DFT results

tetragonal Ag2NiAu (P4/mmm, no. 123), at 3 GPa
functional: PET-OMAD-S (machine-learned potential)
atomic volume: 14.8 Å^3/atom

orthorhombic Ta3W3Ti2 (Immm, no. 71), at 12 GPa
functional: r²SCAN
atomic volume: 16.0 Å^3/atom

BaRhO6Br (P312)
functional: vdW-DF
atomic volume: 16.1 Å^3/atom

tetragonal Fe2ZnSi (P4/mmm, no. 123)
functional: TM
atomic volume: 11.0 Å^3/atom

tetragonal HgAt2 (I-42d, no. 122)
functional: PET-MAD-S 1.6 (machine-learned potential)
atomic volume: 44.7 Å^3/atom

monoclinic In2AlPAs2 (Pm, no. 6), +2% uniaxial strain along [001]
functional: MACE-MPA-0 (machine-learned potential)
atomic volume: 26.6 Å^3/atom

chalcopyrite ZnSiP2
functional: N12
atomic volume: 18.4 Å^3/atom

Bi2Te3 (P21/m)
functional: optB88-vdW
atomic volume: 36.9 Å^3/atom
measured: Bi2Te3 (R-3m): volume 33.95 Å³/atom (diffraction)

rhombohedral Bi3AsS2Te4 (R3m, no. 160)
functional: PET-OMat-S+D3(BJ) (machine-learned potential)
atomic volume: 29.0 Å^3/atom

tetragonal Y2MnPt3Si4 (P-4m2, no. 115)
functional: SevenNet-0 (machine-learned potential)
atomic volume: 17.0 Å^3/atom

orthorhombic Ba2Ni2Al (Immm, no. 71)
functional: GGA-PBEsol
atomic volume: 24.8 Å^3/atom

monoclinic Ga4Al2N5As (Cm, no. 8)
functional: PET-OMAD-S (machine-learned potential)
atomic volume: 12.6 Å^3/atom